DFT results

Compound; Space group; Case; lab value; Method; Remark; Result
ordered In0.5Ga0.5N; P3m1; under biaxial strain of -2.4% in the (0001) plane; In0.5Ga0.5N (alloy, wurtzite, P63mc): band gap 1.75 eV (film, 295 K, optical absorption); HSE06@PBE; -; theoretical lowest direct band-gap energy E_dir 1.189 eV
gamma-TiH; P42/mmc; +3% biaxial strain in the (001) plane, other dimensions held; -; DFT-PBEsol; -; "density of states within about 0.2 eV of the Fermi energy 0.603 states/eV per atom; average electron speed at the Fermi level 2.424 10⁵ m/s; E_strain 14.90 meV per atom; average in-plane stress (σ_xx + σ_yy)/2 (tensile > 0) 7.754 GPa"
ordered PbHf0.5Ti0.5O3; I4mm; at a pressure of 2.5 GPa; -; DFT-r2SCAN; -; ΔV/V_0 -1.927 %
ordered ZrSn0.5Ge0.5O4; I-42m; -; -; DFT-r2SCAN; -; "C33 323.8 GPa; C44 44.83 GPa"
MgZn2O3; P3m1; -3% biaxial strain in the (0001) plane, other dimensions held; -; DFT-PBEsol; -; lowest zone-center optical phonon frequency (negative if imaginary) 48.44 1/cm
CdMn2O3; C2/m; spin-restricted; -; DFT-PBEsol; -; "theoretical density 7.422 g/cc; average nearest-neighbor distance 2.027 Å"
Co6NbTi; P4/mmm; under biaxial strain of +0.75% in the (001) plane; -; PET-OMat-S (machine-learned potential); -; "E_strain 1.017 meV per atom; average in-plane stress (σ_xx + σ_yy)/2 (tensile > 0) 1.820 GPa"
Ru3PtRh2; P3m1; -2% biaxial strain in the (0001) plane; -; DFT-PBEsol; doubtful: it includes the strain energy of another functional's geometry; E_strain 34.29 meV per atom
LiNiO7P2; C2; under biaxial strain of -1.6% in the (100) plane; -; DFT-PBEsol; -; net magnetization 0.09 Bohr magnetons per atom
Al3PAs2; P3m1; on the lattice of Ga3PAs2; -; r2SCAN+D3(BJ); -; harmonic average of the effective mass of holes over crystal directions 0.292 m_e
Co2MnPd2; R3m; -; -; PET-OMat-S (machine-learned potential); -; "C44 48.74 GPa; VRH Poisson's ratio 0.334; polycrystalline longitudinal sound velocity 4.756 km/s; S-wave velocity of the polycrystalline material 2.377 km/s; Debye temperature derived from elastic moduli 334.6 K"
alpha-chromium metal; -; -; volume 11.99 Å³/atom (diffraction); DFT-r2SCAN; -; volume per atom 11.4 Å³ per atom
AlCMn3; Pm-3m; -; saturation moment per atom 0.726 μB (powder, 77 K, Faraday balance); DFT (LDA); -; net magnetization 0.74 Bohr magnetons per atom
ordered Ta1.6Nb0.4C; C2/m; -; -; DFT-r2SCAN; -; density of states within about 0.4 eV of the Fermi energy 0.262 states/eV per atom
sodium lanthanum titanate (NaLaTi2O6); Pmm2; at a pressure of 7.5 GPa; -; DFT-r2SCAN; -; theoretical lowest direct band-gap energy E_dir 2.731 eV
germanium-III; -; uniaxial strain ε = -0.75% along [110]; -; DFT-HSE06; doubtful: the k-points may have missed a band edge, or a crossing of bands; theoretical lowest direct band-gap energy E_dir 0.803 eV
Co6Pd; C2/m; under biaxial strain of -1.2% in the (001) plane; -; DFT-PBEsol; -; net magnetization 1.46 Bohr magnetons per atom
Ge2O8SiZr; C2; under biaxial strain of +1.5% in the (001) plane; -; DFT-PBEsol; -; "lattice constant a 7.516 Å; cell parameter along the b axis 7.458 Å; c lattice constant 7.469 Å; theoretical density 3.114 g/cc; average nearest-neighbor distance 1.713 Å; minimum distance from Ge to its nearest neighbors 1.737 Å"
Al4Fe8Tb; I4/mmm; -; -; DFT-PBE; -; volume per atom 13.7 Å³ per atom
ordered PbS0.25Se0.5Te0.25; C2/m; uniaxial [010] strain of +2%, laterally clamped; -; DFT-PBE; -; average electron effective mass 0.13 m_e
ordered In0.5Ga0.5S; P-6m2; under biaxial strain of +3% in the (0001) plane; -; MACE-MPA-0+D3(BJ) (machine-learned potential); -; volume per atom 25.7 Å³ per atom
α-copper(I) tetrachloroaluminate; -; -; -; DFT-PBE; -; lowest zone-center optical phonon frequency (negative if imaginary) 49.63 1/cm
ordered GeS1.25Se0.75; P3m1; -; -; DFT (LDA); doubtful: it includes the strain energy of another functional's geometry; formation enthalpy -0.30 eV/atom
ordered Ta0.25Nb0.75N; R-3m; at a pressure of 1.5 GPa; -; DFT-PBE; -; theoretical E_gap 0.00 eV